Computed values

| formula | space group | case | functional | remark | result | experiment |
|---|---|---|---|---|---|---|
| CaFeO4 | I41/a | - | SevenNet-0 (machine-learned potential) | - | lowest optical phonon frequency at Γ (imaginary shown as negative) 72.92 cm-1 | - |
| TiZr2MoN4 | P3m1, #156 | - | DFT-r2SCAN | doubtful | formation enthalpy -1.2 eV atom⁻¹ | - |
| Ag2NiSi | P63/mmc, #194 | - | r2SCAN+rVV10 | - | density of states within about 0.2 eV of the Fermi energy 0.443 states/eV per atom | - |
| BiInO2S | P4mm, #99 | - | DFT-HSE06 | doubtful | harmonic mean of the directional hole effective masses 0.825 m_0 | - |
| Zr3Zn | Pmmm, #47 | - | DFT-PBEsol | - | formation enthalpy -0.1 eV atom⁻¹ | - |
| PbSb2O6 (lead metaantimonate) | C2/m, #12 | - | MACE-MPA-0 (machine-learned potential) | - | lowest optical phonon frequency at Γ (imaginary shown as negative) 36.47 cm-1 | - |
| Mg2ZnN2 | I4/mmm, #139 | (100) plane strained biaxially by -2.4% | r2SCAN0 | - | computed band gap 2.0 eV | - |
| Sn2TiS2Se4 | P-3m1, #164 | (0001) plane strained biaxially by -1.5% | DFT (LDA) | doubtful: the gap is so narrow that the bands may be crossed or inverted | computed band gap 0.0 eV | - |
| InGaAl3P5 | Imm2, #44 | +1% (001) biaxial strain, out-of-plane dimension fixed | optB88-vdW | - | computed smallest direct gap 1.649 eV | - |
| Tl4AsBi3 | P-43m | - | r2SCAN+D3(BJ) | - | computed band gap 0.0 eV | - |
| L12 TiIr3 | Pm-3m | - | optB88-vdW | - | volume 15 Å^3/atom | volume 14.36 Å³/atom (diffraction) |
| ZrNiCuSi2 | I-4m2, #119 | ε_[100] = -1.2%, uniaxial | r2SCAN+rVV10 | - | density of states within about 0.2 eV of the Fermi energy 0.263 states/eV per atom | - |
| SrCdWMoO8 | I-4, #82 | - | DFT-HSE06 | - | lowest optical phonon frequency at Γ (imaginary shown as negative) 72.32 cm-1 | - |
| Zn5SeTe4 | R3m, #160 | - | DFT-r2SCAN | - | electron band mass 0.14 m_0 | - |
| SiGeO4 | P21212 | - | DFT-PBEsol | - | lowest optical phonon frequency at Γ (imaginary shown as negative) 233.2 cm-1; lattice thermal conductivity (κ_xx + κ_yy + κ_zz)/3 at 300 K 26.48 W/(m K); directionally averaged lattice thermal conductivity at 300 K without isotope scattering 27.42 W/(m K) | - |
| CsYSeTe | R3m | - | evGW0@r2SCAN | - | computed band gap 2.9 eV | - |
| Zn2GaNO2 | Cmc21, #36 | - | vdW-DF-cx | - | volume 12 Å^3/atom | - |
| VIr | Pmma | - | DFT (LDA) | - | density of states within about 0.2 eV of the Fermi energy 1.358 states/eV per atom; average v_F 2.866 10⁵ m/s | - |
| LuInSi2O7 | C2, #5 | - | DFT (LDA) | - | harmonic mean of the directional hole effective masses 2.876 m_0; G_VRH 63.99 GPa; E_VRH 169.8 GPa; highest Γ-point phonon frequency of the simulation cell 1111 cm-1; In2Si2O7–Lu2Si2O7 mixing energy (C2/m endmembers as reference) 5.902 meV/atom; Poisson's ratio ν_H in the Hill approximation 0.326 | - |
| TaPtIn | F-43m, #216 | - | PBEsol on HSE06 bands + spin-orbit coupling | - | hole mobility at 300 K averaged over x, y and z 206.6 cm2/V·s | - |
| Ca2PtAuP2 | P-6m2 | +3% biaxial strain in the (001) plane | optPBE-vdW | - | density of states within about 0.2 eV of the Fermi energy 0.297 states/eV per atom; energy relative to the unstrained structure 11.79 meV/atom; avg. in-plane stress (+ = tension) 3.082 GPa | - |
| Sr2CaAu3Si6 | C2/m, #12 | - | HISS | - | density of states within about 0.4 eV of the Fermi energy 0.184 states/eV per atom | - |
| CsNbF6 (cesium hexafluoroniobate) | R-3m, #166 | - | DFT-PBEsol | - | lowest optical phonon frequency at Γ (imaginary shown as negative) -44.82 cm-1; average ε_∞ 2.142; long-wavelength index of refraction (isotropic average) 1.464; birefringence (n_e − n_o) 0.008 | - |
| Li2AuCu3 | P4/mmm, #123 | - | DFT-PBEsol | - | computed band gap 0.0 eV | - |
| BaPdO3 | C2/m | - | MACE-MPA-0 (machine-learned potential) | - | volume 16 Å^3/atom | - |
| InGaY4As6 | Cm, #8 | - | MACE-MPA-0 (machine-learned potential) | - | volume 29 Å^3/atom | - |
| Ga3AlBP5 | R3m, #160 | - | AM05 | - | electron band mass 0.23 m_0 | - |
| InGa3Sb4 | Amm2, #38 | - | DFT-PBEsol | - | θ_D from the mean sound velocity 229.4 K | - |
| Zr2Ga | I4/mcm, #140 | - | DFT-r2SCAN | without LO-TO splitting | highest-frequency Γ mode without LO–TO splitting 229 cm-1 | - |
| Sr2CAs2ClBr | Cm, #8 | - | DFT (LDA) | - | computed band gap 0.9 eV | - |
| CaAl2S4 | I422 | - | DFT-PBEsol | - | electron band mass 0.48 m_0 | - |
| Cd2HgSSe2 | P3m1, #156 | - | HSE03 | - | volume 28 Å^3/atom | - |